Calculated properties

Crystal; Space group; Case; Method; Remark; Calculated bandgap energy [eV]; experimental value
tetragonal ZrSnO4; No. 109; -; HSE06; -; 4.11; -
C14H12Br4; P-1; at 1 GPa; PBEsol0; -; 3.91; -
orthorhombic CoAu3Ni3; No. 44; -; HSE06; -; 0.00; -
monoclinic Al2SSe2; No. 9; using the Ga2SSe2 cell parameters; optB88-vdW; -; 2.40; -
tetragonal NpGa3; No. 123; +0.75% [110] uniaxial strain; HSE06; not the ground state; 0.00; -
orthorhombic In7N3P3As; No. 44; -; HSE06; -; 0.00; -
hexagonal ScTiZr6; No. 187; -; HSE06; -; 0.00; -
orthorhombic Sc3InAl2N6; No. 38; using the Sc3InGa2N6 cell parameters; r2SCAN-L; -; 1.01; -
33R-SiC; R3m; -2.4% biaxial strain in the (10-10) plane; GFN1-xTB (tight binding); -; 2.15; unstrained SiC (33R, R3m): band gap = 3.0 eV
SnSiO4; R3m; -; OFR2; doubtful: the cells may differ in a second way, such as a distortion that only some of them made, so their differences needn't come from the stated change; 2.55; -
VAu3; Pm-3m; on the lattice of VPt3; r2SCAN; -; 0.00; -
Ba2BiTaO6; R-3; +1.2% shear strain between [1-100] and [0001]; r2SCAN; -; 2.86; Ba2BiTaO6 (R-3): band gap = 3.2 eV (film, 40 nm, optical absorption)
orthorhombic Zr2Br5Cl; No. 38; -; PBEsol; doubtful: the gap is so narrow that the bands may be crossed or inverted; 0.11; -
orthorhombic MgY5Mn3Ni3; No. 44; using the MgSc5Mn3Ni3 cell parameters; HISS; -; 0.00; -
tetragonal Hf2Ir2Co2InSi; No. 115; -; r2SCAN; -; 0.00; -
orthorhombic HfTi2SiO8; No. 59; using the HfSn2SiO8 cell parameters; HSE06; -; 3.07; -